Relaxed structures from a DFT study of Ce on W's site in WO3 (P21/c)

They can include metastable forms and reference structures, such as a clean host or a free molecule. Learned potentials proposed many of the starting structures, and made any amorphous part.

A periodic cell (CeO48W15, charge -1, net moment 1 μB), relaxed in DD-RSH-CAM with forces of up to 0.26 eV/Å left:
64
Lattice="0 -10.3897 0 10.5708 0 0.0118 5.0934 -5.1948 7.7434" pbc="T T T"
O 3.88 -6.778 0.008
O 9.329 -6.762 0.046
O 4.073 -1.586 0.004
O 2.553 -10.725 1.56
O 10.05 -10.286 1.553
O 5.079 -4.961 1.623
W 6.516 -3.873 1.638
W 6.531 -9.242 1.682
O 7.727 -5.273 1.651
W 1.26 -4.047 1.678
O 5.037 -10.193 1.804
Ce 11.75 -9.14 1.827
O 2.447 -5.389 1.816
O 10.317 -4.965 1.784
O 7.637 -10.604 1.873
O 5.522 -7.544 2.042
O 8.025 -7.952 2.106
O 5.458 -2.386 2.104
O 10.759 -2.42 2.086
W 3.844 -11.794 2.217
W 9.269 -11.799 2.215
W 4.037 -6.552 2.223
O 2.801 -2.855 2.157
O 8.034 -2.759 2.153
O 2.958 -7.934 2.28
O 10.632 -7.369 2.307
W 9.065 -6.513 2.251
O 6.475 -9.264 3.847
O 6.458 -4.229 3.758
O 3.794 -11.446 3.917
O 9.314 -11.434 3.909
O 4.071 -6.168 3.916
O 8.925 -6.167 3.944
O 11.766 -4.103 3.86
O 11.729 -9.584 4.016
O 7.771 -12.929 5.358
W 6.508 -3.781 5.439
O 13.002 -7.726 5.504
O 5.035 -13.111 5.552
W 6.478 -9.039 5.556
W 11.748 -8.964 5.64
O 10.296 -7.886 5.559
W 11.778 -3.843 5.568
O 10.338 -13.106 5.691
O 13.002 -12.927 5.669
O 5.032 -7.917 5.658
O 7.693 -7.724 5.678
O 7.832 -10.372 5.901
O 10.492 -5.297 5.943
O 13.121 -5.176 5.923
O 5.239 -10.504 5.961
W 9.155 -11.627 6.071
W 14.395 -11.606 6.1
O 13.137 -10.33 6.109
W 9.091 -6.4 6.076
W 14.466 -6.414 6.071
O 5.246 -5.258 6.111
O 7.803 -5.098 6.085
O 10.496 -10.476 6.163
O 6.51 -13.613 7.44
O 11.723 -14.174 7.706
O 6.446 -8.949 7.712
O 11.718 -8.714 7.671
O 14.271 -6.822 7.728

A periodic cell (CeO48W15, charge +2), relaxed in r2SCAN with forces of up to 0.83 eV/Å left:
64
Lattice="0 -10.3897 0 10.5708 0 0.0118 5.0934 -5.1948 7.7434" pbc="T T T"
O 4.097 -1.699 0.015
O 9.236 -1.727 0.012
O 4.034 -6.873 0.089
O 9.342 -6.788 0.077
O 1.27 -6.619 1.137
O 2.436 -10.92 1.491
O 10.055 -10.201 1.553
Ce 1.294 -9.19 1.606
O 7.582 -5.434 1.593
O 4.976 -4.919 1.579
W 6.472 -3.829 1.569
O 7.558 -10.73 1.722
W 6.487 -9.239 1.681
O 2.154 -5.712 1.698
W 11.649 -3.815 1.723
O 4.956 -10.157 1.761
O 10.165 -4.81 1.756
O 8.195 -8.073 2.115
O 8.119 -2.893 2.1
O 5.547 -2.335 2.129
W 9.116 -11.708 2.193
O 5.674 -7.517 2.22
O 10.937 -7.132 2.201
W 4.125 -6.598 2.228
W 8.969 -6.456 2.153
O 2.9 -3.058 2.151
O 10.817 -2.265 2.157
W 3.832 -1.491 2.185
O 3.071 -8.056 2.281
O 6.49 -4.296 3.699
O 11.765 -9.561 3.827
O 6.583 -9.432 3.815
O 11.816 -4.224 3.8
O 3.785 -11.497 3.896
O 9.123 -11.428 3.916
O 8.985 -6.158 3.886
O 4.033 -6.097 3.91
O 12.951 -7.668 5.432
W 6.451 -3.903 5.386
W 6.577 -9.147 5.547
W 11.731 -8.991 5.502
O 10.229 -7.977 5.462
W 11.852 -3.947 5.544
O 10.254 -13.223 5.59
O 7.604 -12.935 5.645
O 12.927 -12.877 5.622
O 4.993 -8.019 5.569
O 7.632 -7.668 5.608
O 4.979 -13.268 5.651
O 5.316 -10.617 5.951
O 7.928 -10.339 6.035
O 10.574 -5.394 5.973
O 13.217 -5.131 5.995
W 9.24 -11.749 6.1
W 14.385 -11.624 6.088
O 10.603 -10.584 6.083
O 13.208 -10.264 6.088
W 14.527 -6.551 6.065
W 9.092 -6.434 6.076
O 5.363 -5.361 6.194
O 7.856 -5.053 6.211
O 11.686 -8.69 7.601
O 11.675 -14.083 7.707
O 6.392 -8.863 7.717

A periodic cell (CeO48W15, charge +2), relaxed in r2SCAN with forces of up to 0.97 eV/Å left:
64
Lattice="0 -10.3897 0 10.5708 0 0.0118 5.0934 -5.1948 7.7434" pbc="T T T"
O 4.089 -1.708 0.011
O 9.232 -1.726 0.014
O 4.045 -6.887 0.088
O 9.322 -6.789 0.073
O 1.298 -6.626 1.113
O 2.426 -10.941 1.497
O 10.056 -10.186 1.569
Ce 1.317 -9.189 1.602
O 7.59 -5.431 1.591
O 4.977 -4.911 1.581
W 6.485 -3.831 1.567
O 7.556 -10.719 1.719
W 6.477 -9.233 1.679
O 2.149 -5.702 1.664
O 10.172 -4.816 1.748
W 11.648 -3.803 1.719
O 4.949 -10.162 1.759
O 8.187 -8.071 2.119
O 8.117 -2.885 2.106
O 5.553 -2.327 2.123
W 9.116 -11.693 2.192
O 5.684 -7.51 2.234
O 10.933 -7.162 2.24
W 4.136 -6.59 2.236
W 8.979 -6.46 2.151
O 2.908 -3.074 2.152
O 10.813 -2.261 2.161
W 3.839 -1.499 2.184
O 3.093 -8.051 2.324
O 6.484 -4.289 3.703
O 11.757 -9.549 3.82
O 6.572 -9.447 3.82
O 11.819 -4.237 3.797
O 3.796 -11.506 3.895
O 9.125 -11.42 3.915
O 4.042 -6.07 3.913
O 8.98 -6.148 3.881
O 12.937 -7.656 5.433
W 6.447 -3.901 5.394
W 6.592 -9.164 5.55
W 11.723 -8.99 5.497
O 10.217 -7.982 5.456
W 11.867 -3.962 5.539
O 10.244 -13.233 5.581
O 7.596 -12.924 5.649
O 12.914 -12.87 5.612
O 4.98 -8.031 5.567
O 7.619 -7.661 5.592
O 4.971 -13.273 5.664
O 5.318 -10.622 5.968
O 7.936 -10.331 6.042
O 10.57 -5.401 5.971
O 13.218 -5.123 5.995
W 9.253 -11.769 6.099
W 14.379 -11.621 6.084
O 10.608 -10.591 6.076
O 13.211 -10.253 6.069
W 14.537 -6.573 6.064
W 9.085 -6.434 6.074
O 5.364 -5.372 6.19
O 7.854 -5.048 6.215
O 11.683 -8.689 7.6
O 11.659 -14.074 7.707
O 6.387 -8.837 7.717

A periodic cell (CeO48W15), relaxed in r2SCAN with forces of up to 0.41 eV/Å left:
64
Lattice="0 -10.3897 0 10.5708 0 0.0118 5.0934 -5.1948 7.7434" pbc="T T T"
O 4.097 -1.714 0.038
O 9.212 -6.726 0.106
O 10.067 -10.221 1.512
O 2.503 -10.775 1.567
Ce 1.204 -9.066 1.552
O 7.655 -5.304 1.615
O 5.008 -4.894 1.566
W 6.512 -3.849 1.588
O 7.62 -10.641 1.746
W 6.539 -9.217 1.69
O 2.389 -5.433 1.694
W 1.257 -4.018 1.681
O 4.991 -10.143 1.789
O 10.258 -4.902 1.764
O 5.561 -7.486 2.137
W 9.278 -11.776 2.212
O 8.064 -7.982 2.207
W 4.034 -6.518 2.215
O 2.86 -2.898 2.229
O 8.092 -2.801 2.196
O 10.82 -2.358 2.19
O 5.519 -2.331 2.189
W 3.87 -11.788 2.26
O 2.967 -7.96 2.277
W 9.082 -6.49 2.282
O 10.674 -7.345 2.362
O 6.459 -4.308 3.786
O 9.263 -11.323 3.918
O 11.799 -9.572 3.895
O 6.526 -9.375 3.851
O 4.003 -6.062 3.919
O 11.829 -4.222 3.868
O 3.862 -11.44 4.005
O 8.933 -6.049 3.989
O 7.719 -12.864 5.335
O 10.171 -8.006 5.449
O 12.893 -7.581 5.426
W 11.769 -8.968 5.53
O 4.902 -8.03 5.536
W 6.693 -3.93 5.472
O 10.276 -13.182 5.58
O 12.955 -12.807 5.618
W 6.451 -9.02 5.567
O 7.57 -7.58 5.648
W 11.787 -3.832 5.58
O 4.986 -13.31 5.949
O 7.942 -10.251 6.018
O 10.625 -5.416 6.02
W 9.185 -11.59 6.055
W 14.352 -11.53 6.145
O 5.345 -10.606 6.052
O 10.651 -10.552 6.146
W 9.194 -6.516 6.086
W 14.48 -6.415 6.072
O 5.418 -5.424 6.127
O 13.253 -5.046 6.064
O 13.249 -10.117 6.154
O 7.981 -4.985 6.249
O 5.894 -13.382 7.134
O 11.682 -8.594 7.629
O 11.688 -14.038 7.702
O 9.029 -12.048 7.746
O 6.402 -8.813 7.703
O 14.326 -6.911 7.742
